{"compound": "orthorhombic ZnAl3GeN5", "space_group": "C222_1, orthorhombic", "method": "r2SCAN", "volume [Å³/atom]": 10.8}
{"compound": "Ca6TaO8", "space_group": "Fm-3m", "method": "r2SCAN", "volume [Å³/atom]": 14.2}
{"compound": "Ba2LaSbO6", "space_group": "C2/m", "method": "r2SCAN", "volume [Å³/atom]": 16.2}
{"compound": "tetragonal ZrS", "space_group": "P4/nmm, tetragonal", "method": "r2SCAN", "volume [Å³/atom]": 18.0, "observed": "volume = 19.88 Å³/atom (diffraction)"}
{"compound": "monoclinic NaBiTe2", "space_group": "C2/c, monoclinic", "method": "r2SCAN+rVV10", "volume [Å³/atom]": 32.6}
{"compound": "cubic Ba2ZnTeO6", "space_group": "Fm-3m, cubic", "method": "r2SCAN+rVV10", "volume [Å³/atom]": 13.4}
{"compound": "orthorhombic AgBi2O2(PO4)", "space_group": "Pna2_1, orthorhombic", "method": "r2SCAN+rVV10", "volume [Å³/atom]": 14.3}
{"compound": "PaB2C", "space_group": "Cmmm", "method": "r2SCAN", "volume [Å³/atom]": 11.4}
{"compound": "CaAs2O6", "space_group": "P63/mcm", "method": "r2SCAN", "volume [Å³/atom]": 11.6}
{"compound": "monoclinic KNa2Cu2AgP2", "space_group": "C2/m, monoclinic", "method": "r2SCANh", "volume [Å³/atom]": 20.7}
{"compound": "Na3Ti8B18", "space_group": "R-3m", "method": "r2SCAN+rVV10", "volume [Å³/atom]": 10.0}
{"compound": "tetragonal Lu5Pd4Pt5ZnSn4", "space_group": "I-4, tetragonal", "method": "r2SCAN", "volume [Å³/atom]": 19.0}
{"compound": "tetragonal TiIr", "space_group": "P4/mmm, tetragonal", "method": "PBEsol", "volume [Å³/atom]": 14.6, "observed": "volume = 15.21 Å³/atom (diffraction)"}
{"compound": "monoclinic SrBiGe(OH)Se3", "space_group": "C2/m, monoclinic", "method": "r2SCAN+rVV10", "volume [Å³/atom]": 22.9}
{"compound": "In4GeTe3S", "space_group": "Pa-3", "method": "r2SCAN+rVV10", "volume [Å³/atom]": 29.5}
{"compound": "rhombohedral TlScS2", "space_group": "R-3m, rhombohedral", "method": "r2SCAN", "volume [Å³/atom]": 23.3}
{"compound": "tetragonal SrCa2Pb4S7", "space_group": "I4/mmm, tetragonal", "method": "r2SCAN+rVV10", "volume [Å³/atom]": 25.6}
{"compound": "orthorhombic ScTi5N4", "space_group": "Fddd, orthorhombic", "method": "PBEsol", "volume [Å³/atom]": 11.6}
{"compound": "orthorhombic Mn5Ga2N", "space_group": "Cmmm, orthorhombic", "method": "r2SCAN", "volume [Å³/atom]": 12.9}
{"compound": "trigonal Ni43Au14BeSi", "space_group": "P3, trigonal", "method": "r2SCAN", "volume [Å³/atom]": 12.3}
{"compound": "trigonal BaPbBi4PdTiSi12O36", "space_group": "P312, trigonal", "method": "r2SCAN", "volume [Å³/atom]": 13.4}
{"compound": "cubic CaMoO4", "space_group": "Ia-3d, cubic", "method": "r2SCAN+U", "volume [Å³/atom]": 14.8, "observed": "CaMoO4 (I41/a): volume = 12.99 Å³/atom (298 K, diffraction)"}
{"compound": "In2W3Mo3Se3S3", "space_group": "P-6", "system": "no spin", "method": "r2SCAN+rVV10", "volume [Å³/atom]": 21.2}
{"compound": "triclinic AgAlGeS4", "space_group": "P1, triclinic", "method": "HSE06", "volume [Å³/atom]": 23.7}